First-principles data

compound, symmetry, case, functional, result, measured
rhombohedral ordered Zr0.25Ti0.75N, R-3m, "+1.6% biaxial strain in (0001), no Poisson relaxation", MACE-MPA-0 (machine-learned potential), energy relative to the unstrained structure 9.255 meV atom⁻¹; average in-plane stress (tensile positive) 8.729 GPa, -
tetragonal Na1 Nb1 O6 Sb2, P4mm, -, HSE06@PBE, theoretical electronic band gap 1.74 eV, -
8H-ZnS, P63mc, -0.5% biaxial strain in the (10-10) plane, SevenNet-l3i5+D3(BJ) (machine-learned potential), V/N 19.4 Å^3/atom, "unstrained ZnS (8-layer polytype, P63mc): volume = 19.71 Å³/atom (diffraction)"
trigonal Cu2 Ga1 In1 O4, P-3m1, -, MACE-MPA-0 (machine-learned potential), V/N 12.9 Å^3/atom, -